According to PBE, GaNi₁₂Ti₃ (P6̄m2, No. 187) has a mean atomic volume of 11.6 Å^3/atom.

According to rev-vdW-DF2, Ge₄SSe₃ (Cm, No. 8) has a mean atomic volume of 22.8 Å^3/atom.

At the LDA level, S₄SnTi (P3̄m1, No. 164) (-1.6% biaxial strain in the (0001) plane) shows a mean atomic volume of 19.2 Å^3/atom.

At the rev-vdW-DF2 level, GeO₂Pb (Cmc2₁, No. 36) shows a mean atomic volume of 16.5 Å^3/atom.

According to PBE+U, Li₄Mn₅O₁₆Sn₃ (Cm, No. 8) has a mean atomic volume of 11.4 Å^3/atom.

Experiment gives Li2WO4 (C2/c) a volume of 10.36 Å³/atom (diffraction). According to optB88-vdW, lithium tungsten oxide (Fd3̄m, No. 227) has a mean atomic volume of 11.0 Å^3/atom.

At the MACE-MPA-0 (machine-learned potential) level, CHfNV (R3m, No. 160) shows a mean atomic volume of 10.5 Å^3/atom.

Measurements on Ni (Fm-3m) find a volume of 10.94 Å³/atom (293 K, diffraction). At the vdW-DF-cx level, nickel shows a mean atomic volume of 10.5 Å^3/atom.

At the PET-OMat-S (machine-learned potential) level, SnCSi6 (R3m) (+0.5% biaxial strain in the (0001) plane) shows a mean atomic volume of 19.2 Å^3/atom.

At the r2SCAN+D3(BJ) level, CaCl₂H₂Na₂ (P4/mmm, No. 123) shows a mean atomic volume of 22.8 Å^3/atom.

At the LDA level, As₇Ga₅In₂ (R3m, No. 160) shows a mean atomic volume of 23.8 Å^3/atom.

According to PBEsol, Al₂As₆Ga₃In (P31m, No. 157) (+1.6% biaxial strain in the (0001) plane) has a mean atomic volume of 24.1 Å^3/atom.

At the MACE-MPA-0 (machine-learned potential) level, Mo₃N₄Ti (P6̄m2, No. 187) (-0.8% uniaxial strain along [11-20]) shows a mean atomic volume of 9.9 Å^3/atom.

According to LDA, GST124 (I4̄m2, No. 119) has a mean atomic volume of 30.5 Å^3/atom.

According to PBEsol, O₉Pb₃SnTi₂ (P4/mmm, No. 123) has a mean atomic volume of 12.5 Å^3/atom.

According to PET-MAD-S 1.6 (machine-learned potential), TaSi5C2Ge4 (Pm) has a mean atomic volume of 16.3 Å^3/atom.

At the PBEsol level, Bi₄GaIn₃ (Pmm2, No. 25) shows a mean atomic volume of 28.3 Å^3/atom.

At the r2SCAN level, Cr₂Tl (I4/mmm, No. 139) (+1.5% biaxial strain in the (001) plane) shows a mean atomic volume of 15.1 Å^3/atom.

When AgZn (Pm-3m) is measured, the volume is 15.72 Å³/atom (diffraction). According to PET-OMat-S (machine-learned potential), AgZn (P4/mmm, No. 123) (remark: doubtful: it relaxed to a cell whose proportions differ from the given one's by over 8%) has a mean atomic volume of 16.1 Å^3/atom.

At the PBEsol level, Ca2ScTaO6 (P4/mmm) shows a mean atomic volume of 12.8 Å^3/atom.

At the SevenNet-l3i5+D3(BJ) (machine-learned potential) level, GaIn₃N₄ (Cm, No. 8) (-1.2% biaxial strain in the (100) plane) shows a mean atomic volume of 14.4 Å^3/atom.

At the MACE-MPA-0 (machine-learned potential) level, MoN₆Nb₅ (P6̄m2, No. 187) (+1.6% biaxial strain in the (0001) plane) shows a mean atomic volume of 11.0 Å^3/atom.

At the PBE level, BaO₆PbZr₂ (Pmm2, No. 25) shows a mean atomic volume of 15.1 Å^3/atom.

At the r2SCAN+D3(BJ) level, 3R-MoSSe (R3m) shows a mean atomic volume of 19.0 Å^3/atom.